DFT results

Crystal	Symmetry	Case	Method	Remark	Result	experimental value
PbCdI4	P2/m	sheet, 1 layer	PBE+D3(BJ)	-	cleavage energy 0.2 J m-2	-
1T-CrTe2	P-3m1	sheet, 2 layers	PW91	-	density of states N(E) averaged over approximately E$_{F}$ ± 0.2 eV 0.551 states/eV per atom; degree of spin polarisation around E$_{F}$ 45.34 %; maximum spin magnetic moment on a single atom 3.191 μ_B	-
Ge$_{2}$Ni$_{2}$Pd$_{4}$Sn	Pm	-	GGA-PBEsol	-	density of states N(E) averaged over approximately E$_{F}$ ± 0.4 eV 0.298 states/eV per atom	-
Al$_{3}$N$_{2}$P (1 1 0)	Cmc2$_{1}$	15.1 Å thin film	GGA-PBE	-	VBM depth below vacuum 5.7 eV	-
hexagonal tungsten silicide (0001)	-	6.6 Å thin film	GGA-PBE	-	specific surface energy 2.0 J m-2	-
NiSi$_{2}$Ti	Pmn2$_{1}$	-	RPBE	doubtful: it includes the strain energy of another functional's geometry	ΔE$_{f}$ -0.5 eV/atom	-
hexagonal cadmium(II) telluride (11$\bar{2}$0)	-	11.7 Å thin film	r²SCAN	-	specific surface energy 0.2 J m-2	-
antifluorite Li2Se	Fm-3m	Cl substituting for Se, 1 in 16	BLYP	-	theoretical widest gap in the density of states around E$_{F}$ 3.240 eV; theoretical gap between the highest occupied and lowest unoccupied levels 0.000 eV	-
Ni3Sn	P63/mmc	Pb substituting for Sn, 1 in 6	GGA-PBEsol	-	substitution energy 1.3 eV	-
AlGeSr	P$\bar{6}$m2	-	TPSS	-	density of states N(E) averaged over approximately E$_{F}$ ± 0.4 eV 0.405 states/eV per atom	-
NiSn$_{2}$Zn (10$\bar{1}$0)	P$\bar{3}$m1	7.2 Å thin film	GGA-PBEsol	-	⟨d$_{NN}$⟩ 2.522 angstrom; height difference between the highest and lowest nuclei in the film 5.650 angstrom; smallest interatomic separation 2.492 angstrom	-
CHfW	-	thin film exposing the (11$\bar{2}$0) face, slab thickness of about 8 Å	LDA	-	theoretical VBM–CBM gap 0.0 eV	-
FeMn	P4/mmm	-	GGA-PBEsol	doubtful	V/N 10 Å³/atom	-
MoS$_{3}$TaTe	P3m1	neutral tantalum monovacancy (V$_\text{Ta}$), 24-atom supercell, referenced to the pure elements	MACE-MPA-0 (machine-learned potential)	doubtful: it includes the strain energy of another functional's geometry	energy of formation 5.1 eV	-
Pb$_{4}$Se$_{5}$Sn (1 1 0)	I4/mmm	12.1 Å thin film	GGA-PBEsol	-	specific surface energy 0.2 J m-2	-
MoSe$_{4}$Ti	-	2D form	GGA-PBE	-	work function φ 5.6 eV	-
C$_{2}$Na$_{2}$Pd (11$\bar{2}$0)	P$\bar{3}$m1	8.9 Å thin film	GGA-PBEsol	-	VBM depth below vacuum 3.8 eV	-
W2SSe3	P3m1	Cl substituting for Se (site 2 of 3), 1 in 12	PBE+D3(BJ)	doubtful: the cell may not be fully relaxed	substitution energy 1.1 eV	-
orthorhombic perovskite NbO$_{3}$Sr	-	-	GGA-PBEsol	-	V/N 13 Å³/atom	volume = 13.07 Å³/atom (diffraction)
HfSe2	-	sheet	GGA-PBEsol	-	average in-plane Young's modulus Y$_{2D}$ 70.42 N/m	-
CdPbTe$_{2}$	R3m	2D form, 1-layer	HSE06@PBE	doubtful: the k-mesh, or the interpolation on it, may be too coarse	electron affinity χ 4.3 eV	-
MoSe$_{4}$W	P$\bar{6}$m2	neutral selenium-on-tungsten antisite (Se$_\text{W}$), 24-atom supercell, referenced to the pure elements	vdW-DF-C09	doubtful: it includes the strain energy of another functional's geometry	energy of formation 5.0 eV	-
AlIn$_{2}$N$_{6}$Sc$_{3}$	C2/m	-	PET-OMAD-S (machine-learned potential)	-	ΔE$_{f}$ -1.1 eV/atom	-
AlCu$_{6}$Ga$_{2}$In$_{3}$O$_{12}$	P$\bar{3}$1m	-	PBE+U	doubtful: it includes the strain energy of another functional's geometry	formation energy referenced to the P$\bar{3}$m1 phases of Cu$_{2}$InGaO$_{4}$ and Cu$_{2}$InAlO$_{4}$ -0.362 meV atom⁻¹	-